At the GW (G0W0 from PBE) level, Ga$_3$P$_2$As in P3m1 (+0.8% biaxial strain in the (0001) plane) shows a calculated band gap of 1.68 eV.
According to GGA-PBEsol, In$_2$BAlN$_4$ in Pm has a calculated band gap of 0.58 eV.
At the GGA-PBEsol level, lanthanum yttrium aluminum oxide (La$_2$YAlO$_6$) in P3m1 shows a calculated band gap of 2.73 eV.
At the WC level, Os$_2$RbO$_6$ β-pyrochlore (+3% biaxial strain in the (001) plane, other dimensions held) shows a calculated band gap of 0.00 eV. In experiments on unstrained Os2RbO6 (Fd-3m), the band gap is 0 eV (a metal, no gap).
At the r²SCAN level, TiSiO$_4$ (titanium orthosilicate) in P2 (-3.6% uniaxial strain along [010], other dimensions held) shows a calculated band gap of 4.12 eV.
At the PBE+D3(BJ) level, LaYGeI2 in R3m (+1% biaxial strain in the (0001) plane) shows a calculated band gap of 0.31 eV.
According to PBE0@PBE, Na4TeO5 in P-1 (-3.6% biaxial strain in the (100) plane) has a calculated band gap of 4.55 eV.
At the HSE06+D3(BJ) level, AlB$_7$N$_8$ in P$\bar{6}$m2 shows a calculated band gap of 4.01 eV.